compound & symmetry & case & functional & remark & result & experimental value \\
\hline
orthorhombic Nb$_{4}$AsP$_{3}$ & Pmm2 & -1.5% biaxial strain in the (001) plane & MS-PBEl & - & volume 16.0 A^3/atom & - \\
rhombohedral RbBiSeTe & R3m & - & WC & - & calculated band gap 1.07 eV & - \\
trigonal Pd$_{2}$Ga$_{2}$Al & P$\bar{3}$m1 & - & rSCAN & doubtful: it includes the strain energy of another functional's geometry & formation enthalpy -0.65 eV atom⁻¹ & - \\
rhombohedral V$_{6}$C$_{3}$N & R3 & - & DFT-PBEsol & - & minimum optical phonon frequency ω$_{min}$ at the Γ point (imaginary modes negative) 172.9 cm⁻¹; phonon-limited basal-plane resistivity at 300 K 89.48 μΩ cm; phonon-limited resistivity along the c axis at 300 K 39.90 μΩ cm; λ 0.746; electron MFP at 300 K 1.989 nm & - \\
TiNbRu3Ga & Amm2 & - & r2SCAN+D3(BJ)-ATM & - & volume 14.5 A^3/atom & - \\
cubic BiAuF$_{6}$ & Fm$\bar{3}$m & - & SOGGA & doubtful: a missing or small moment may come from starting with too little spin, or none & density of states within about 0.2 eV of the Fermi energy 0.440 states/eV per atom & - \\
CsLi2AsBr6 & R-3 & - & DFT-PBEsol & - & minimum optical phonon frequency ω$_{min}$ at the Γ point (imaginary modes negative) 32.93 cm⁻¹; ⟨ε$_{∞}$⟩ 3.565; mean long-wavelength refractive index 1.888; birefringence Δn (n$_{e}$ − n$_{o}$) -0.244 & - \\
tetragonal BeZn$_{4}$S$_{5}$ & I$\bar{4}$m2 & +2.4% biaxial strain in the (001) plane & AM05 & - & ΔE vs. the undeformed cell 6.403 meV/atom; mean in-plane stress σ$_{∥}$ (positive = tensile) 2.322 GPa & - \\
B20 NiSi & - & +2.4% uniaxial strain along [111], other dimensions held & HSEsol & - & calculated band gap 0.00 eV & unstrained NiSi (Pnma): band gap 0 eV (a metal, no gap) \\
orthorhombic InAl$_{3}$Sb$_{2}$As$_{2}$ & Amm2 & - & DFT-PBEsol & doubtful: the gap is so narrow that the bands may be inverted & effective mass of electrons 0.07 m_0 & - \\
trigonal GaBAsSb & P3m1 & - & DFT-r2SCAN & doubtful & density of states within about 0.4 eV of the Fermi energy 0.100 states/eV per atom & - \\
tetragonal Ag$_{2}$CdVTe$_{4}$ & I$\bar{4}$2m & -1.5% uniaxial strain along [001] & HISS & doubtful: it relaxed to a cell whose proportions differ from the given one's by over 8% & total magnetic moment per atom 0.13 Bohr magnetons per atom & - \\
orthorhombic HgP$_{2}$ & Pna2$_{1}$ & +0.75% uniaxial strain along [001] & DFT-r2SCAN & - & volume 23.1 A^3/atom & - \\
orthorhombic Mo$_{5}$Ru$_{3}$ & Cmmm & - & PET-OMat-S (machine-learned potential) & - & minimum optical phonon frequency ω$_{min}$ at the Γ point (imaginary modes negative) -72.23 cm⁻¹ & - \\
tetragonal LaYIn$_{2}$Sc$_{4}$Te$_{4}$ & I4mm & - & r2SCAN+rVV10 & doubtful: it includes the strain energy of another functional's geometry & formation enthalpy -0.76 eV atom⁻¹ & - \\
scheelite SrWO4 & I41/a & -0.75% uniaxial strain along [110] & HSE06+BSE & - & binding energy E$_{b}$ of the lowest-energy direct exciton 1.797 eV; energy of the first bright exciton 4.606 eV; refractive index at 589 nm including excitonic effects 1.949 & unstrained SrWO4 (scheelite, I41/a): refractive index 1.8947 (single crystal, at 589.3 nm, in the basal plane, minimum deviation prism) \\
monoclinic CdZn$_{4}$Al$_{2}$ & C2/m & - & DFT-HSE06 & - & calculated band gap 0.00 eV & - \\
triclinic Au$_{2}$InGaTe$_{4}$ & P1 & - & r2SCAN+D3(BJ) & doubtful: two programs disagree under rVV10 & c 8.400 Å & - \\
2H-SnS$_{2}$ & P$\bar{3}$m1 & +0.8% uniaxial strain along [11-20] & rev-vdW-DF2 & - & ΔE vs. the undeformed cell 0.457 meV/atom; uniaxial stress (tension positive) 0.844 GPa & - \\
rhombohedral Mg$_{3}$Pb$_{4}$S$_{7}$ & R$\bar{3}$m & +2.25% uniaxial strain along [0001] & optB86b-vdW & - & calculated band gap 0.00 eV & - \\
Al4PSb3 & P3m1 & - & r2SCAN+SOC & - & volume 27.1 A^3/atom & - \\
tetragonal Fe$_{2}$Pd$_{3}$Ag & P4/mmm & - & SevenNet-0 (machine-learned potential) & - & highest zone-center phonon frequency of the computed cell 247.1 cm⁻¹ & - \\
monoclinic OsHBr$_{6}$ & C2/m & at 2 GPa & optB88-vdW & - & total magnetic moment per atom 0.00 Bohr magnetons per atom & - \\
orthorhombic GaAl$_{3}$N$_{3}$P & Amm2 & at 6 GPa & DFT-HSE06 & - & volume 12.3 A^3/atom & - \\